Simulation summary

When LaP3O9 (C2221) is measured, the volume is 13.90 Å³/atom (diffraction). DFT-r2SCAN predicts that lanthanum polyphosphate in C2/c has a V/N of 14.0 A^3/atom.